Calculated properties

ScGa5N6 (R3) was studied in GGA-PBEsol, where its bulk modulus K equals 177 GPa.
NiHfGe (P4/nmm) was studied in MACE-MPA-0 (machine-learned potential), where its bulk modulus K equals 148 GPa.
TaVCSi (R3m) (+2% uniaxial strain along [0001], other dimensions held) was studied in LAK, where its density of states within about 0.2 eV of the Fermi energy equals 0.878 states/eV per atom and its average electron speed at the Fermi level equals 3.507 10⁵ m/s.
Within PBE+U, VCuBaF6 (P-31c) is found to have a magnetization M of 0.2 Bohr magnetons per atom.
tetragonal SrZrO3 (I4/mcm) (+1.6% uniaxial strain along [001], other dimensions held) was studied in GGA-PBE (remark: doubtful), where its direction-averaged hole mass mh (harmonic mean) equals 2.401 m_e.
Within GGA-PBEsol, Zn2CdMg2S5 (Imm2) is found to have a static k value of 8.
L12 Zn3Nb was studied in PET-OMAD-S (machine-learned potential), where its bulk modulus K equals 133 GPa.
A sheet of MoSeTe was studied in optB88-vdW, where its calculated Eg equals 1.2 eV.
Zr2HfSe6 (I4/mmm) was studied in GGA-PBE (remark: doubtful), where its density of states within about 0.2 eV of the Fermi energy equals 0.374 states/eV per atom.
AlIn2Co2 (Cmce) was studied in GGA-PBE, where its unit cell dimension a equals 5.400 Å, its unit-cell parameter b equals 18.09 Å and its c equals 6.543 Å.
Within GGA-PBEsol, calcium iridate (Cmcm) (+0.8% biaxial strain in the (001) plane) is found to have a magnetization M of 0.1 Bohr magnetons per atom. As measured, unstrained CaIrO3 (Cmcm) has a saturation moment per atom of 0.008 μB (polycrystal, 5 K, SQUID magnetometry).
ZnCdTe2 (R3m) was studied in GGA-PBEsol, where its average volume per atom equals 31 Å³/atom.
A sheet of PtSn2SSe5 (+1.5% biaxial strain in its plane) was studied in GGA-PBE (remark: doubtful), where its ionization potential (IP) equals 5.8 eV.
GaBNSb (P-6m2) was studied in LDA (remark: without LO-TO splitting), where its highest optical phonon frequency at Γ equals 911 cm⁻¹.
β-brass (CuZn) (Pm-3m) was studied in rVV10 (remark: without LO-TO splitting), where its highest optical phonon frequency at Γ equals 193 cm⁻¹.
A sheet of HfSeTe was studied in GGA-PBE, where its WF equals 4.7 eV.
Within GGA-PBE, CdPbCs2Br6 (P4/mmm) (at 1.5 GPa) is found to have a unit cell dimension a of 5.741 Å, a c of 11.25 Å, a density of 4.767 g/cm³, an average nearest-neighbor distance ⟨dNN⟩ of 3.017 Å and an average of the 6 shortest interatomic distances from the Cd site of 2.803 Å.
CuAu-ordered AlGaN2 (-0.5% biaxial strain in the (110) plane) was studied in SevenNet-l3i5 (machine-learned potential), where its average volume per atom equals 11 Å³/atom.
Within GGA-PBEsol, In3GaSb4 (Amm2) is found to have a maximum first-shell Sb–neighbour separation r_max of 2.836 Å.
Within MACE-MPA-0 (machine-learned potential), Mg2TiGeS6 (R3) is found to have a C44 of 18.34 GPa, a Hill-averaged Poisson ratio of 0.361, a speed of sound (longitudinal, polycrystalline) of 5.312 km s⁻¹, a vt (polycrystal) of 2.475 km s⁻¹ and a θD^el of 308.2 K.
Al2YN3 (P3m1) was studied in GGA-PBE (remark: without LO-TO splitting), where its highest optical phonon frequency at Γ equals 759 cm⁻¹.
HfSiC2 (R3m) was studied in PET-OMat-S (machine-learned potential), where its polycrystalline shear modulus in the Voigt-Reuss-Hill approximation equals 54.18 GPa, its VRH-averaged elastic modulus E equals 146.0 GPa, its C11 equals 273.4 GPa, its C12 equals 86.24 GPa, its C13 equals 95.58 GPa and its C33 equals 343.9 GPa.
Within SevenNet-l3i5 (machine-learned potential), VCu3SeS3 (R3m) is found to have an average volume per atom of 20 Å³/atom.
Within PBE+D3(BJ), Sb4SeTe5 (R-3m) is found to have an average volume per atom of 31 Å³/atom.